With DFT (LDA), we obtain for lithium bismuth oxide (LiBiO3) (R-3) a volume of 12.0 Å³/atom.
Calculations on Al2 As1 P1 (P-4m2) with DFT-PBE yield a volume of 22.1 Å³/atom.
Calculations on 1T-NiTe2 (P-3m1) with DFT (LDA) yield a volume of 21.8 Å³/atom. When it is measured, the volume is 22.94 Å³/atom (diffraction).
Calculations on Al1 Ga2 In3 S2 Se4 (Cm) with PBE+D3(BJ) yield a volume of 25.8 Å³/atom.
With DFT (LDA), we obtain for Ca2CuO2Cl2 (I4/mmm) a volume of 14.9 Å³/atom. In the lab, it shows a volume of 15.99 Å³/atom (diffraction).
With DFT-PBEsol, we obtain for Al6 B1 Ga1 P8 (P1) a volume of 19.1 Å³/atom.
Calculations on Ge1 Pt8 Si7 (Pm) with PET-MAD-S 1.6 (machine-learned potential) yield a volume of 15.3 Å³/atom.
Calculations on CsCl-type LaZn (Pm-3m) with DFT (r2SCAN) yield a volume of 26.4 Å³/atom. Measurements on it find a volume of 26.37 Å³/atom (diffraction).
Calculations on hafnium zirconium tin sulfide (HfZrSn2S8) (Pm) with r2SCAN+D3(BJ)-ATM yield a volume of 23.2 Å³/atom.
Calculations on Ge1 Hf1 O4 (Cmmm) with DFT (r2SCAN) yield a volume of 10.9 Å³/atom. As measured, Ge1 Hf1 O4 (I41/a) has a volume of 10.34 Å³/atom (diffraction).
Calculations on ScAl4InN6 (C2/m) with PET-MAD-S 1.6 (machine-learned potential) yield a volume of 9.5 Å³/atom.
Calculations on In2S3 (Imm2) with PET-OMAD-S (machine-learned potential) yield a volume of 25.7 Å³/atom. Measurements on In2S3 (R-3c) find a volume of 21.83 Å³/atom (diffraction).
Calculations on yttrium aluminum nitride (YAl5N6) (P2/m) with PET-MAD-S 1.6+D3(BJ) (machine-learned potential) yield a volume of 9.2 Å³/atom.
Calculations on Ge2 Si3 Sn1 (P3m1) with DFT-PBEsol yield a volume of 23.2 Å³/atom.
With DFT (LDA), we obtain for Hg1 Pb1 S1 Se1 (P3m1) a volume of 30.6 Å³/atom.
Calculations on zinc blende AlAs with PET-OMat-S (machine-learned potential) yield a volume of 23.6 Å³/atom. When AlAs (F-43m) is measured, the volume is 22.67 Å³/atom (diffraction).